DFT results

PBEsol run on Cr2Sr2O5 (Pmmm), ferromagnetic order finished: E_form = -2.37 eV atom⁻¹
r2SCAN run on SnTl4Se8 (R3m), lattice fixed to that of In4SnSe8 finished: average nearest-neighbor distance ⟨dNN⟩ = 2.672 angstrom, d_avg (Tl site to first-shell neighbours) = 2.779 angstrom
PET-MAD-S 1.6 (machine-learned potential) run on ZnNaF3 (R3c) finished: atomic volume = 11.9 Å3/atom [observed: ZnNaF3 (Pnma): volume = 11.72 Å³/atom (293 K, diffraction)]
HISS run on HfTiSn2Se2Te6 (P1) finished: theoretical band-gap energy = 0.00 eV
v2-sregTM run on NbTi3N2 (Imma) finished: theoretical band-gap energy = 0.00 eV
r2SCAN run on PdSn4 (Ccce) finished: distance from Pd to its farthest first-shell neighbor = 2.816 angstrom
r2SCAN run on Co3Ru3MoTa (P-4m2), shear strain of +2.25% between the [100] and [001] directions finished: average nearest-neighbor distance ⟨dNN⟩ = 2.596 angstrom, minimum first-shell distance around Ta = 2.590 angstrom, distance from Ta to its farthest first-shell neighbor = 2.663 angstrom
PBEsol run on ZnCu2CrN (P4/mmm), -3% biaxial strain parallel to (001) finished: E_strained − E_unstrained = 20.37 meV atom⁻¹, average in-plane stress (tensile positive) = -10.34 GPa
PET-OMat-S (machine-learned potential) run on Hf2Sc3N4 (R-3m), -0.5% axial strain in the [0001] direction finished: atomic volume = 13.0 Å3/atom
PBEsol run on La3Si4Sn2 (C2/m), lattice fixed to that of La3Ga4Sn2 finished: electronic density of states near the Fermi level (within about 0.2 eV) = 0.609 states/eV per atom
HSE06 run on AlMg2SbN4 (Pmn21) finished: theoretical Eg (direct) = 3.153 eV
rVV10 run on SbO2IF8 (P21/c), at 6 GPa (remark: without LO-TO splitting) finished: highest-frequency Γ mode without LO–TO splitting = 764 cm-1